Calculated properties

Cs2SeI4 (I4/mmm), biaxially strained by +1.5% in the (001) plane / r2SCAN+D4 / computed direct gap Eg,dir 1.825 eV
ScRu3B2 (P6/mmm) / HSE06 (remark: without LO-TO splitting) / ω_max(Γ) 661 cm-1
BaHfBi2 (R-3m), biaxially strained by -2% in the (0001) plane / r2SCAN+SOC / density of states within about 0.2 eV of the Fermi energy 0.229 states/eV per atom / mean carrier speed at the Fermi energy 5.773 10⁵ m/s / elastic strain energy 6.412 meV atom⁻¹ / ⟨σ∥⟩ (tension positive) -1.499 GPa
NiB (I41/amd) / TPSS / volume 7.9 A^3/atom; vs measured: NiB (Cmcm): volume = 8.02 Å³/atom (diffraction)
Mo3N2 (R-3m) / r2SCAN+rVV10 / volume 11.1 A^3/atom
TiNbAlC (P-6m2) / PBEsol / elastic constant C33 289.7 GPa / elastic constant C44 132.0 GPa / νH 0.212 / longitudinal sound velocity vl (polycrystalline) 7.843 km s⁻¹ / transverse acoustic velocity vT in polycrystalline form 4.742 km s⁻¹ / elastic Debye temperature θD 648.9 K
SrMgAu2Sn (I-4m2) / r2SCAN / density of states within about 0.2 eV of the Fermi energy 0.503 states/eV per atom
YPd2P2 (P4/mmm) / r2SCAN / volume 16.6 A^3/atom
BaSr2In4O9 (R32) / AM05 (remark: doubtful: it includes the strain energy of another functional's geometry) / E_f -1.98 eV/atom
Sc3AlN4 (I4/mmm), biaxially strained by -0.5% in the (001) plane / r2SCAN / elastic strain energy 0.842 meV atom⁻¹ / ⟨σ∥⟩ (tension positive) -2.241 GPa
Hf3SnO8 (C2/m) / r2SCAN (remark: without LO-TO splitting) / ω_max(Γ) 789 cm-1
BeZnSe2 (P-4m2) / r2SCAN / volume 19.9 A^3/atom